Simulation summary

| Formula | Space group | Case | Functional | Remark | Result | experiment |
|---|---|---|---|---|---|---|
| YScAu4 | C2/m | - | DFT (PBEsol) | - | average nearest-neighbor distance at the 10-coordinate Au site 2.942 Å | - |
| YGaAl3N5 | Imm2 | ε_biax = +1.5% in the (100) plane, all other strains zero | r2SCAN meta-GGA | - | strain energy 7.246 meV per atom; avg. in-plane stress (+ = tension) 6.287 GPa | - |
| Ta2NbCo6Ga3 | Immm | - | MACE-MPA-0 (machine-learned potential) | - | formation enthalpy -0.34 eV per atom | - |
| YGe2TaO8 | I-4m2 | - | SCAN | - | mean atomic volume 11.9 Å^3/atom | - |
| LiTi2C | R3m | - | rMS-RPBEl | - | density of states N(E) averaged over approximately E_F ± 0.2 eV 0.883 states/eV per atom; average band velocity magnitude at E_F 1.960 10⁵ m/s | - |
| PtCo3 | Pm-3m | - | DFT (PBEsol) | - | density of states N(E) averaged over approximately E_F ± 0.2 eV 1.215 states/eV per atom; average band velocity magnitude at E_F 3.291 10⁵ m/s; spin polarization near E_F -63.86 %; G_VRH 112.7 GPa; Young's modulus E in the Hill approximation 291.7 GPa; stiffness matrix element C11 321.7 GPa | - |
| Al7As5Sb2 | R3m | - | HISS | - | CBM effective mass 0.32 m₀ | - |
| PdNiGe | P4/nmm | - | r2SCAN meta-GGA | - | formation enthalpy -0.44 eV per atom | - |
| Be2Si2AsP3 | C2 | - | PET-OMat-S (machine-learned potential) | - | G_VRH 64.03 GPa; Young's modulus E in the Hill approximation 154.4 GPa; highest zone-center phonon frequency of the computed cell 584.4 cm⁻¹; ΔE_mix vs. I-42d BeSiP2 and I-42d BeSiAs2 4.595 meV per atom; VRH Poisson's ratio 0.206; v_L (polycrystal) 7.749 km s⁻¹ | - |
| VNbC2 | R-3m | - | HSE06 hybrid DFT | - | calculated VBM–CBM gap 0.00 eV | - |
| Mn6GaSn2Si3 | Cmmm | at 16 GPa | HSE06 hybrid DFT | doubtful: the cell isn't fully relaxed | calculated VBM–CBM gap 0.00 eV | - |
| In2Ga2As3Sb | P3m1 | at 1 GPa | SevenNet-0 (machine-learned potential) | without LO-TO splitting | highest phonon wavenumber at q = 0 (without LO–TO splitting) 220 cm⁻¹ | - |
| K2SrSiO4 | I-42m | - | MACE-MPA-0 (machine-learned potential) | - | mean atomic volume 17.7 Å^3/atom | - |
| CsBiN | C2/m | - | DFT (PBEsol) | - | Debye temperature Θ_D from the average sound velocity 102.9 K | - |
| NaLiPbGeS4 | I-4 | - | r2SCAN+rVV10+SOC | - | harmonic mean of the directional hole effective masses 0.727 m₀ | - |
| tetragonal CsAgCl2 | - | - | DFT (PBEsol) | - | calculated VBM–CBM gap 2.17 eV | CsAgCl2 (Cmcm): optical gap 4.17 eV (powder, UV-vis spectrum) |
| LiNa2BiBr6 | R3 | - | r2SCAN+D3(BJ)-ATM | - | CBM effective mass 1.07 m₀ | - |
| V4GaSnC2 | P-6m2 | on the lattice of V4GaGeC2 | HSE06 hybrid DFT | - | density of states N(E) averaged over approximately E_F ± 0.2 eV 0.343 states/eV per atom | - |
| CuAl5 | P-3m1 | in the AgAl5 lattice | OFR2 | - | density of states N(E) averaged over approximately E_F ± 0.2 eV 0.416 states/eV per atom | - |
| MgTaRh2 | P4/mmm | - | optB86b-vdW | - | calculated VBM–CBM gap 0.00 eV | - |
| TaIr | P4/mmm | +1.5% uniaxial strain along [100], other dimensions held | DFT (PBEsol) | without LO-TO splitting | highest phonon wavenumber at q = 0 (without LO–TO splitting) 171 cm⁻¹ | - |
| Cs2AgGaCl6 | Fm-3m | - | rVV10 | - | mean atomic volume 27.3 Å^3/atom | - |
| AlPO4 | P2_1 | ε_biax = +2.4% in the (001) plane, all other strains zero | PET-OMat-S (machine-learned potential) | without LO-TO splitting | highest phonon wavenumber at q = 0 (without LO–TO splitting) 1242 cm⁻¹ | - |
| HfTaSe2Te2 | P2/m | - | rev-vdW-DF2 | - | K_0 33 GPa | - |
| CsAcSSe | R3m | - | r2SCAN meta-GGA | - | cell length a 4.524 Å; lattice parameter c 25.18 Å; mass density 5.257 g cm⁻³; mean nearest-neighbour distance 3.201 Å | - |
| Heusler MnPd2In | - | - | r2SCAN meta-GGA | - | mean atomic volume 16.2 Å^3/atom | - |
| WMoSiGe3 | Cm | -1% uniaxial deformation along [100] | SCAN | - | density of states N(E) averaged over approximately E_F ± 0.2 eV 0.117 states/eV per atom | - |
| K3Ta2PO9 | P-3m1 | - | DSH+SOC | - | calculated VBM–CBM gap 4.87 eV | - |
| BaPbSSe | R3m | - | WC | - | harmonic mean of the directional hole effective masses 0.369 m₀ | - |
| W2IrRh | P4/mmm | - | optB88-vdW | - | calculated VBM–CBM gap 0.00 eV | - |
| Ta2MoAlN2 | P4/nmm | - | HSE06 hybrid DFT | - | calculated VBM–CBM gap 0.00 eV | - |
| SrMgZn2 | R-3m | - | MACE-MPA-0 (machine-learned potential) | - | stiffness matrix element C44 16.09 GPa; VRH Poisson's ratio 0.277; v_L (polycrystal) 3.708 km s⁻¹; speed of sound (shear waves, polycrystal) 2.061 km s⁻¹; Debye temperature Θ_D from the average sound velocity 230.6 K | - |